Simulation summary

Task: estimate the CHGNet 0.3.0 (machine-learned potential) result for D022 Pd3Ta (space group I4/mmm) (-1.5% biaxial strain in the (001) plane).
Answer: mean atomic volume 16 Å³/atom
As measured, unstrained Pd3Ta (I4/mmm) has a volume of 15.01 Å³/atom (diffraction).

Task: estimate the r2SCAN result for GeSn3O8 (space group C2/m).
Answer: mean atomic volume 11 Å³/atom

Q: What does PBEsol give for rhombohedral S5SeSn7Te (space group R3m)?
A: The mean atomic volume is 25 Å³/atom.

Task: estimate the SCAN+rVV10 result for trigonal MoSe2Te6W3 (space group P3m1).
Answer: mean atomic volume 24 Å³/atom

Task: estimate the r2SCAN result for rhombohedral H3LiZn (space group R-3c).
Answer: mean atomic volume 10 Å³/atom

Q: What does mBEEF give for tetragonal CGe2Sn3 (space group I-4m2)?
A: The mean atomic volume is 24 Å³/atom.

Task: estimate the HISS result for NiAs-type ScTe (space group P63/mmc) (-1% uniaxial strain along [1-100]).
Answer: mean atomic volume 25 Å³/atom

Task: estimate the PBEsol result for Sr2HfSnO6 (space group C2/m).
Answer: mean atomic volume 13 Å³/atom

Task: estimate the PET-OMat-S (machine-learned potential) result for monoclinic Al6MoTi4W (space group C2/m) (+1.6% uniaxial strain along [010]).
Answer: mean atomic volume 16 Å³/atom

Task: estimate the SOGGA result for tetragonal BaCo2Ge2 (space group I4/mmm).
Answer: mean atomic volume 19 Å³/atom

Q: What does HISS give for rhombohedral Br6MnPt (space group R-3)?
A: The mean atomic volume is 26 Å³/atom.

Task: estimate the vdW-DF-cx result for monoclinic BrCl2HRb4 (space group P2/m).
Answer: mean atomic volume 35 Å³/atom

Q: What does r2SCAN give for lithium niobite (LiNbO2) (-2% uniaxial strain along [11-20])?
A: The mean atomic volume is 9 Å³/atom.
Measurements on unstrained LiNbO2 (P63/mmc) find a volume of 9.66 Å³/atom (diffraction).

Q: What does LDA give for phi-AgIn2?
A: The mean atomic volume is 21 Å³/atom.
As measured, it has a volume of 22.17 Å³/atom (diffraction).

Task: estimate the LDA result for cubic CaCuGaLa (space group F-43m).
Answer: mean atomic volume 23 Å³/atom

Q: What does SevenNet-0 (machine-learned potential) give for cubic strontium hexafluorotitanate (space group Fm-3m)?
A: The mean atomic volume is 20 Å³/atom.